{"compound": "NaYS2", "space_group": "R-3m", "method": "DFT-PBE", "average volume per atom [Å^3/atom]": 23, "measured": "volume = 22.49 Å³/atom (302 K, diffraction)"}
{"compound": "h-magnesia", "method": "r2SCAN+rVV10", "average volume per atom [Å^3/atom]": 11, "measured": "MgO (Fm-3m): volume = 9.33 Å³/atom (diffraction)"}
{"compound": "trirutile-type F6LiV2", "method": "DFT-r2SCAN", "average volume per atom [Å^3/atom]": 11}
{"compound": "hexagonal BRhZr", "space_group": "P-62m, hexagonal", "method": "DFT-PBE", "average volume per atom [Å^3/atom]": 14}
{"compound": "monoclinic Na4O4Pt", "space_group": "C2/m, monoclinic", "method": "DFT-r2SCAN", "average volume per atom [Å^3/atom]": 13}
{"compound": "tetragonal FeO6SbSc", "space_group": "P4_2nm, tetragonal", "method": "DFT-PBE", "average volume per atom [Å^3/atom]": 11}
{"compound": "trigonal C7Si4Ta2", "space_group": "P-3m1, trigonal", "method": "DFT-PBE", "average volume per atom [Å^3/atom]": 11}
{"compound": "rhombohedral terbium scandate", "space_group": "R-3, rhombohedral", "method": "DFT-r2SCAN", "average volume per atom [Å^3/atom]": 13, "measured": "TbScO3 (Pnma): volume = 12.39 Å³/atom (diffraction)"}
{"compound": "CuBeSb", "space_group": "F-43m", "method": "DFT-r2SCAN", "average volume per atom [Å^3/atom]": 16}
{"compound": "tetragonal EuGe3Ir", "space_group": "I4mm, tetragonal", "method": "DFT-r2SCAN", "average volume per atom [Å^3/atom]": 20}
{"compound": "monoclinic Au3Cs3Na2S4", "space_group": "P2/m, monoclinic", "method": "r2SCAN+rVV10", "average volume per atom [Å^3/atom]": 31}
{"compound": "trigonal CRe2W", "space_group": "P3m1, trigonal", "method": "DFT-r2SCAN", "average volume per atom [Å^3/atom]": 13}